First-principles data

| crystal | symmetry | case | method | remark | result | expt. |
|---|---|---|---|---|---|---|
| InGa2Sb3 | P3m1 | - | PET-OMat-S (machine-learned potential) | - | Hill shear modulus 21.85 GPa; isotropic Young's modulus in the Voigt–Reuss–Hill (VRH) scheme 55.34 GPa; elastic stiffness constant C11 70.99 GPa; elastic stiffness constant C12 25.02 GPa; elastic stiffness constant C13 20.69 GPa; elastic stiffness constant C33 80.64 GPa | - |
| SnGe2SiO8 | P-1, No. 2 | under biaxial strain of +2% in the (001) plane | PBEsol | - | average volume per atom 9.9 Å3/atom | - |
| ScCu2InO4 (scandium copper indium oxide) | P2/m, No. 10 | - | LAK | doubtful: it includes the strain energy of another functional's geometry | formation enthalpy -2.11 eV/atom | - |
| ordered Sn0.5Si0.5O2 | Pc, No. 7 | under biaxial strain of +4.5% in the (001) plane | HSE06@PBE | - | calculated lowest direct bandgap 5.134 eV | - |
| BaSrPb2O6 (barium strontium lead oxide) | P4/mmm, No. 123 | - | PBE | - | average volume per atom 16.2 Å3/atom | - |
| intermetallic Fe2CoNi | P2/m, No. 10 | uniaxially strained by +2% along [010] | LDA | - | near-Fermi-level density of states (DOS, window half-width ≈ 0.2 eV) 0.932 states/eV per atom; average Fermi velocity 2.840 10⁵ m/s; spin polarization ratio near the Fermi energy -66.32 %; largest atomic spin magnetic moment 2.675 μB | - |
| Ru4Ge3C | R3, No. 146 | uniaxially strained by +1.5% along [0001] | PBE | - | average strain perpendicular to the loading direction -0.325 % | - |
| intermetallic RhCo2 | P-6m2, No. 187 | uniaxially strained by +2% along [0001] | MACE-MPA-0 (machine-learned potential) | - | average volume per atom 12.5 Å3/atom | - |
| GaAlAsP | I212121, No. 24 | - | PET-OMAD-S (machine-learned potential) | - | average volume per atom 21.5 Å3/atom | - |
| ordered HgSe0.25Te0.75 | P3m1, No. 156 | - | SevenNet-l3i5 (machine-learned potential) | - | Hill shear modulus 11.05 GPa; isotropic Young's modulus in the Voigt–Reuss–Hill (VRH) scheme 29.98 GPa; elastic stiffness constant C11 49.91 GPa; elastic stiffness constant C12 31.20 GPa; elastic stiffness constant C13 22.72 GPa; elastic stiffness constant C33 61.63 GPa | - |
| HfZr3O8 | P-4m2 | +1.5% biaxial strain in the (001) plane | PW91 | doubtful | orientationally averaged effective hole mass (harmonic average) 1.429 m0 | - |
| CoCd5O6 (cobalt cadmium oxide) | P3m1, No. 156 | - | PBE | - | average volume per atom 16.2 Å3/atom | - |
| intermetallic HfVRe | Imma, No. 74 | - | PET-MAD-S 1.6 (machine-learned potential) | - | bulk modulus B 178 GPa | - |
| Mg3FeSi2O8 | Pmc21, No. 26 | under biaxial strain of -1% in the (001) plane | PBEsol | - | largest atomic spin magnetic moment 3.571 μB; ΔE vs. the undeformed cell 1.981 meV/atom; direction-averaged in-plane stress σ_ip (positive for tension) -2.821 GPa | - |
| intermetallic PtNi2Cu4 | R3m, No. 160 | uniaxially strained by -1% along [0001] | EAM (force field) | - | ΔE vs. the undeformed cell 0.818 meV/atom; axial stress under uniaxial loading (tensile positive) -2.217 GPa | - |
| Ba2ZrTiO6 (barium zirconium titanium oxide) | Fm-3m, No. 225 | relaxed from R3m | AM05 | doubtful: it includes the strain energy of another functional's geometry | E − E(Fm-3m) 0.01 meV/atom | - |
| In8Te2Se3S3 | Cm, No. 8 | - | PET-OMat-S+D3(BJ) (machine-learned potential) | - | lowest optical phonon frequency at Γ (imaginary shown as negative) 26.60 cm-1 | - |
| LaGaAlSb3 (lanthanum gallium aluminum antimonide) | P3m1, No. 156 | cell parameters taken from InGaAlSb3 | PBE+D3(BJ) | doubtful | near-Fermi-level density of states (DOS, window half-width ≈ 0.2 eV) 0.029 states/eV per atom | - |
| ScGaAl6N8 (scandium gallium aluminum nitride) | C2/m, No. 12 | - | PBEsol | - | crystallographic density D_x 4.553 g/cc; ⟨d_NN⟩ 2.012 Å; cell length a 9.215 Å; cell length b 4.177 Å; c 8.230 Å; conventional unit cell angle β 116.5 degrees | - |
| BaCaTi2O6 (barium calcium titanium oxide) | P4/mmm, No. 123 | under biaxial strain of +1.5% in the (110) plane | r2SCAN | - | m_e* 0.63 m0 | - |
| intermetallic LaCu2Sn2 | P4/nmm, No. 129 | - | PET-MAD-S 1.6 (machine-learned potential) | - | average volume per atom 21.3 Å3/atom | volume 20.94 Å³/atom (diffraction) |
| zinc-blende SiC | - | under biaxial strain of +2% in the (111) plane | HSE06 | - | calculated lowest direct bandgap 5.547 eV | unstrained SiC (cubic, F-43m): smallest direct gap 6.0 eV (300 K) |
| CuCa2GaSe4 (copper calcium gallium selenide) | I-42m, No. 121 | - | r2SCAN | - | average volume per atom 28.1 Å3/atom | - |
| CsRbFCl | P4mm, No. 99 | - | vdW-DF-cx | - | average volume per atom 33.6 Å3/atom | - |
| Nb3ZrO8 (niobium zirconium oxide) | Cmmm, No. 65 | - | PW91 | doubtful: the average over energy may be far from the value at the Fermi level itself, and can even change the other way | near-Fermi-level density of states (DOS, window half-width ≈ 0.4 eV) 0.838 states/eV per atom | - |
| PbMnS3 (lead manganese sulfide) | P63mc, No. 186 | - | PBEsol | - | magnetic moment 0.58 μ_B/atom | - |
| TaSnS2Se2 | - | sheet | rSCAN | - | near-Fermi-level density of states (DOS, window half-width ≈ 0.2 eV) 0.402 states/eV per atom | - |
| Pt3TeSe5 | P31m | +3% uniaxial strain along [11-20] | r2SCAN+rVV10 | - | near-Fermi-level density of states (DOS, window half-width ≈ 0.2 eV) 0.246 states/eV per atom | - |
| MgSiAs2 | Pna21 | - | PBE | - | calculated lowest direct bandgap 1.600 eV | MgSiAs2 (I-42d): optical gap 1.83 eV (at an unstated temperature) |
| ordered Cd0.8Zn0.2Se | I-4m2, No. 119 | - | PBEsol+D3(BJ) | - | m_e* 0.07 m0 | - |
| LiBeAs (lithium beryllium arsenide) | P4/nmm, No. 129 | - | PBEsol | - | average volume per atom 14.2 Å3/atom | volume 14.57 Å³/atom (diffraction) |
| FeCoO4 | - | sheet | LDA | - | cell length a 2.752 Å; cell length b 4.768 Å; ⟨d_NN⟩ 1.837 Å; separation of the outermost nuclei along the surface normal 1.885 Å; shortest center-to-vertex distance in the O coordination polyhedron 1.829 Å; largest O–ligand distance in the first coordination shell 1.848 Å | - |